hafnon (HfSiO₄) / HSE06 / calculated smallest direct gap: 7.643 eV
GaBPAs (space group R3m), -1.2% biaxial strain in the (0001) plane / BEEF-vdW / calculated smallest direct gap: 1.187 eV
Ti2Al3InN6 (space group P1) / HSE06 / calculated smallest direct gap: 1.042 eV
MgZn2O3 (space group P-3m1), -0.8% biaxial strain in the (0001) plane / DD-r2SCANH / calculated smallest direct gap: 4.274 eV [expt.: MgZn2O3 (alloy, P63mc): band gap 3.99 eV (film, optical transmission)]
Cs₃RhF₆ (space group C2/m, monoclinic), +1% axial strain in the [010] direction / HSE06 / calculated smallest direct gap: 4.691 eV
Ga₂BN₃ (space group Imm2, orthorhombic), at p = 2.5 GPa / HSE06 / calculated smallest direct gap: 4.177 eV / hole mass (harmonic mean over directions): 0.494 m_e
MgCdZn₂Te₄ (space group Amm2, orthorhombic) / LAK / calculated smallest direct gap: 1.860 eV
WMo₂Se₆ (space group P6̄m2, hexagonal) / HSE06+D3 / calculated smallest direct gap: 1.818 eV / hole mass (harmonic mean over directions): 1.067 m_e